Simulation summary

crystal & space group & system & functional & result & measured \\
\hline
cubic Rb$_{2}$SiH$_{6}$ & Fm$\bar{3}$m & constrained to the Cs$_{2}$SiH$_{6}$ lattice & DFT-HSE06 & computed minimum direct energy gap 3.189 eV & - \\
monoclinic Y$_{4}$VP$_{2}$Se & P2/m & - & DFT-PBEsol & N(E) within ~0.2 eV of E$_{F}$ 0.461 states/eV per atom; spin polarization near the Fermi level 21.72 %; G$_{H}$ 35.46 GPa; E$_{VRH}$ 91.98 GPa; highest spin moment of any atom 3.111 μB; Hill-averaged Poisson ratio 0.297 & - \\
SrZnInAl2 & Imm2 & - & rSCAN & formation energy per atom -0.3 eV atom⁻¹ & - \\
ilmenite-type magnesium metagermanate & R$\bar{3}$ & - & HISS & computed bandgap energy 7.2 eV & MgGeO3 (Pbca): optical gap 5.68 eV (polycrystal, 295 K, diffuse reflectance) \\